{"formula": "Na3PS4", "sg": "I-43m", "case": "+1.5% uniaxial strain along [111]", "xc": "DFT-PBEsol", "static k value": 10.7}
{"formula": "TaVO₅", "sg": "#107", "experiment": "TaVO5 (Pnma): volume 16.19 Å³/atom (diffraction)", "xc": "WC", "volume per atom [A^3/atom]": 17.0}
{"formula": "ScIn2GaO6", "sg": "R3", "xc": "SevenNet-l3i5 (machine-learned potential)", "bulk modulus B [GPa]": 167}
{"formula": "Ga₄TeSe₂S", "sg": "#8", "case": "-2.4% biaxial strain in the (001) plane", "xc": "rev-vdW-DF2", "direction-averaged hole mass mh (harmonic mean) [mₑ]": 0.288, "E(ε) − E(0) [meV per atom]": 7.602, "average in-plane stress (σxx + σyy)/2 (tensile > 0) [GPa]": -2.056}
{"formula": "VSnS₄", "sg": "#65", "case": "at 1 GPa", "xc": "DFT-PBEsol", "net spin moment [μ_B/atom]": 0.17}
{"formula": "NbMoS₂Se₂", "sg": "#187", "xc": "PBE+D3(BJ)", "volume per atom [A^3/atom]": 19.1}
{"formula": "ZnSn₃S₄", "sg": "#166", "xc": "DFT-PBE", "density [g/cm³]": 5.010, "average nearest-neighbour interatomic distance [angstrom]": 2.806, "a [angstrom]": 4.004, "unit-cell edge length c [angstrom]": 39.36, "avg. NN distance at the Zn site (6 neighbors) [angstrom]": 2.665}
{"formula": "fluorite-type platinum dialuminide", "case": "+2% biaxial strain in the (001) plane", "xc": "MS2", "electronic DOS in a window of about ±0.2 eV centered on the Fermi energy [states/eV per atom]": 0.393, "average vF [10⁵ m/s]": 9.947}
{"formula": "CoFe", "sg": "#221", "experiment": "saturation moment per atom 2.5 μB (0 K)", "xc": "DFT-PBE", "net spin moment [μ_B/atom]": 2.27}
{"formula": "Hf₂NbTi₅Si₈", "sg": "#25", "case": "-1.2% biaxial strain in the (010) plane", "xc": "DFT (r2SCAN)", "electronic DOS in a window of about ±0.4 eV centered on the Fermi energy [states/eV per atom]": 0.524, "E(ε) − E(0) [meV per atom]": 2.481, "average in-plane stress (σxx + σyy)/2 (tensile > 0) [GPa]": -2.127}
{"formula": "AlGa₅Se₆", "case": "sheet, -0.75% biaxial strain in its plane", "xc": "DFT-PBE", "average nearest-neighbour interatomic distance [angstrom]": 2.471, "vertical distance between the top and bottom atoms [angstrom]": 4.874, "shortest Ga–neighbor distance in the first coordination shell [angstrom]": 2.479, "maximum distance from Ga to its first-shell neighbors [angstrom]": 2.519}
{"formula": "Co3NiSi8", "sg": "Pmmm", "case": "+2% biaxial strain in the (001) plane", "xc": "DFT-PBEsol", "remark": "doubtful: the average over energy may be far from the value at the Fermi level itself, and can even change the other way", "electronic DOS in a window of about ±0.4 eV centered on the Fermi energy [states/eV per atom]": 0.276}